Simulation summary

Formula & Space group & Case & Theory & Remark & Result & observed \\
\hline
Sc2InSe & R3m & - & hybrid DFT (HSE06) & - & volume 22.4 Å³/atom & - \\
AlAsTe2 & R3m & - & DFT (PBEsol) & - & elastic stiffness coefficient c13 28.35 GPa; elastic stiffness coefficient c33 72.98 GPa; elastic stiffness coefficient c44 25.35 GPa; Poisson's ratio (Voigt–Reuss–Hill average) 0.279; longitudinal sound velocity v_l (polycrystalline) 3.433 km s⁻¹; polycrystalline transverse sound velocity 1.902 km s⁻¹ & - \\
rhombohedral GePb5C2 & R3m, #160 & - & HSE12s & - & volume 25.0 Å³/atom & - \\
trigonal RbNaAg2Te2 & P-3m1, #164 & - & DFT (PBEsol) & - & theoretical minimum vertical band gap 0.452 eV & - \\
rhombohedral SnHfO3 & R-3c, #167 & - & DFT (r2SCAN) & - & average electron effective mass 0.41 m_e & - \\
tetragonal TiNb2Si2 & P4/mbm, #127 & - & r2SCAN+rVV10 & - & ΔE_f -0.83 eV/atom & - \\
hexagonal Cs2AgAuTe2 & P-6m2, #187 & - & DFT (r2SCAN) & - & ρ_calc 6.125 g/cm^3; mean nearest-neighbour distance 3.160 Å; a-axis length 4.795 Å; lattice constant c 11.25 Å; mean distance d_avg of the 12 nearest atoms from the Cs site 3.946 Å & - \\
monoclinic V6C3N2 & C2/m, #12 & - & DFT (r2SCAN) & - & ρ_calc 5.868 g/cm^3; mean nearest-neighbour distance 1.964 Å; a-axis length 5.048 Å; b-axis lattice constant 8.775 Å; lattice constant c 5.018 Å; interaxial angle β in the conventional cell 109.7 ° & - \\
triclinic In2GaP2Sb & P1, #1 & - & CAM-B3LYP & - & volume 26.5 Å³/atom & - \\
hexagonal HfVCN & P-6m2, #187 & in the unit cell of HfNbCN & BLYP & doubtful: the average over energy may be far from the value at the Fermi level itself, and can even change the other way & mean density of states in a window of roughly ±0.2 eV centred on E_F 0.236 states/eV per atom & - \\
chalcopyrite AgAlSe2 & - & - & GW (G₀W₀@HSE06) & - & theoretical minimum vertical band gap 2.711 eV & band gap = 2.5 eV \\
orthorhombic MoPt5 & Cmmm, #65 & - & EAM (force field) & - & volume 15.2 Å³/atom & - \\
orthorhombic K2MgH3F & Immm, #71 & - & DFT (r2SCAN) & - & ΔE_f -1.10 eV/atom & - \\
cubic HfV2O7 & Pa-3, #205 & - & DFT (r2SCAN) & - & ΔE_f -2.92 eV/atom & - \\
monoclinic Pb5SnS2Te4 & Pm, #6 & -3.6% biaxial (100) strain at constant perpendicular cell length & DFT (PBEsol) & without LO-TO splitting & ω_max(Γ) 204 cm^-1 & - \\
tetragonal HfTaIn4 & P4/mmm, #123 & (001)-plane biaxial strain: -1% & DFT (r2SCAN) & - & a-axis length 4.236 Å; lattice constant c 7.345 Å; ρ_calc 10.31 g/cm^3; mean nearest-neighbour distance 2.911 Å; shortest Ta–neighbor distance in the first coordination shell 2.996 Å; largest Ta–ligand distance in the first coordination shell 3.082 Å & - \\